Simulation summary

HfTiCoNi (space group Amm2, orthorhombic), on the lattice of HfZrCoNi
functional: SevenNet-0 (machine-learned potential)
frequency of the lowest Γ-point optical mode (negative values denote imaginary frequencies): 65.93 cm⁻¹

CuAu-ordered CuInS2 (space group P-4m2)
functional: r²SCAN
remark: without LO-TO splitting
highest-frequency Γ mode without LO–TO splitting: 306 cm⁻¹
measured: CuInS2 (I-42d): highest zone-centre phonon = 328 cm⁻¹ (infrared spectroscopy)

ordered CuIn0.5Ga0.5O2 (space group P-6m2, hexagonal)
functional: GGA-PBEsol
C33: 413.4 GPa
C44: 23.21 GPa
VRH Poisson's ratio: 0.363
polycrystalline P-wave velocity: 5.673 km s⁻¹
S-wave velocity of the polycrystalline material: 2.630 km s⁻¹
Debye temperature Θ_D from the average sound velocity: 382.6 K

ordered K0.25Rb0.75AgSe (space group I4mm, tetragonal)
functional: PET-MAD-S 1.6 (machine-learned potential)
bulk modulus B_0: 28 GPa

HfMoSn2S8 (space group C2/m), +1.5% biaxial strain in the (010) plane
functional: r²SCAN
longest Sn bond length in the first coordination shell: 2.626 angstrom
ε_⊥ (normal to the (010) plane): -0.890 %

Cs3KGaI5 (space group P1, triclinic)
functional: GGA-PBEsol
⟨ε_∞⟩: 3.365
zero-frequency electronic refractive index (directional average): 1.834

Hf2Nb2Ga (space group I4/mmm, tetragonal)
functional: r²SCAN
ρ: 10.79 g/cc
average distance from each atom to its closest neighbor: 2.867 angstrom
unit-cell edge length a: 3.394 angstrom
lattice parameter c: 16.37 angstrom
Ga-site bond length averaged over the 8 nearest neighbours: 2.893 angstrom

LaRhNi (space group Imma, orthorhombic)
functional: GGA-PBEsol
bulk modulus B_0: 137 GPa

KLi2F3 (space group Immm, orthorhombic)
functional: PET-MAD-S 1.6 (machine-learned potential)
remark: without LO-TO splitting
highest-frequency Γ mode without LO–TO splitting: 488 cm⁻¹

F (fluorine) (space group P63/m, hexagonal), at 1 GPa
functional: CAM-B3LYP
computed energy gap: 10.23 eV

NiCd3O4 (space group Pmmm, orthorhombic)
functional: r²SCAN
max. Γ phonon freq. (computed cell): 529.6 cm⁻¹
highest spin moment of any atom: 1.658 μ_B

VRuGa (space group I4mm, tetragonal)
functional: LDA
remark: doubtful: it includes the strain energy of another functional's geometry
E_form: -0.35 eV atom⁻¹

Zr3Ti3MnCo2Pd3 (space group Cmm2, orthorhombic)
functional: SevenNet-l3i5 (machine-learned potential)
S-wave velocity of the polycrystalline material: 1.792 km s⁻¹
Debye temperature Θ_D from the average sound velocity: 239.3 K

Pd9AlIn2 (space group Immm, orthorhombic), +0.8% biaxial strain in the (001) plane
functional: HSEsol
computed energy gap: 0.00 eV

MgTiIrAl (space group F-43m, cubic), +1.6% biaxial strain in the (001) plane
functional: r2SCAN0
computed energy gap: 2.37 eV

Bi4Sb2Se3 (space group P-3m1, trigonal)
functional: rVV10
C13: 29.14 GPa
C33: 54.44 GPa
C44: 32.51 GPa
VRH Poisson's ratio: 0.252